DFT results

crystal; space group; system; functional; remark; result; experiment
YCs2BiSeS3; Pm; -; PBEsol; -; bulk modulus 41 GPa; -
MgZrCuAg; F-43m; -; PBEsol; without LO-TO splitting; highest zone-center phonon 256 cm-1; -
Al5N2P3; R3m; -; HSE03; -; electron effective mass 0.20 m_e; -
Sr2MnZnO2Se2; Cm; on the lattice of Sr2MnZnO2S2; r²SCAN+rVV10; -; largest spin moment on one atom 3.824 μB; -
AlTlSb2; I-42d; -; HSE03; doubtful: the gap is so narrow that the bands may be inverted; hole mass (harmonic mean over directions) 0.039 m_e; -
CaGeF6; R-3; -; r2SCAN; -; bulk modulus 12 GPa; -
ThNI; P4/nmm; -; HSE06+D3(BJ); -; calculated smallest direct gap 3.546 eV; -
NiAgCu3; Imm2; +1.5% biaxial strain in the (001) plane; EAM (force field); without LO-TO splitting; highest zone-center phonon 249 cm-1; -
NiSb2; Pnnm; -; r2SCAN; -; formation energy -0.19 eV/atom; formation enthalpy -74.1 kJ/mol (ε)
Rb4KH5; R-3m; -3% biaxial strain in the (0001) plane; r²SCAN+D3(BJ); -; "mean electronic relative permittivity 2.669; long-wavelength refractive index (mean over directions) 1.634; birefringence (extraordinary less ordinary index) 0.005"; -
NiCuSb2; P-3m1; -2% biaxial strain in the (11-20) plane; HSE06; -; "density of states within about 0.2 eV of the Fermi level 0.271 states/eV per atom; mean Fermi velocity 9.470 10⁵ m/s; energy relative to the unstrained cell 7.935 meV/atom; mean in-plane stress, positive in tension -3.526 GPa"; -
TiIrFeGe; I-4m2; -; PET-OMat-S (machine-learned potential); -; bulk modulus 223 GPa; -
Mg3Cd; Fm-3m; on the lattice of Mg3Nd; HSE06; without LO-TO splitting; highest zone-center phonon 158 cm-1; -
VPb2I6; C2/m; -; PBEsol+DMFT; -; calculated band gap 2.23 eV; -
BiCrF6; R-3; -; TM; -; magnetic moment 0.38 μB/atom; -
zircon-type LaVO4; -; -; r2SCAN; -; bulk modulus 117 GPa; LaVO4 (I41/amd): bulk modulus 93 GPa (nanostructure, high-pressure XRD)
CsKLi2Sn2S4; Cm; -; PBEsol; -; lowest optical phonon at the zone centre (negative if imaginary) 24.30 cm⁻¹; -
TaW2Ti2; I4/mmm; -; MACE-MPA-0 (machine-learned potential); -; formation energy 0.01 eV/atom; -
In3GaPSb3; R3m; -; LDA; -; density of states within about 0.2 eV of the Fermi level 0.044 states/eV per atom; -
PbCdBr2I2; C2/m; -; rVV10; -; electron effective mass 0.33 m_e; -
HgZn2SeTe2; P2; -; r2SCAN; -; volume 26.0 Å³/atom; -
ZrTi3B4; Pmm2; -; PET-OMat-S (machine-learned potential); without LO-TO splitting; highest zone-center phonon 785 cm-1; -
Hg3Zn2Te5; R3m; -; PET-MAD-S 1.6 (machine-learned potential); -; formation energy -0.35 eV/atom; -
calcite-type GaBO3; -; +1.6% uniaxial strain along [0001]; PBEsol; -; mean transverse strain -0.289 %; -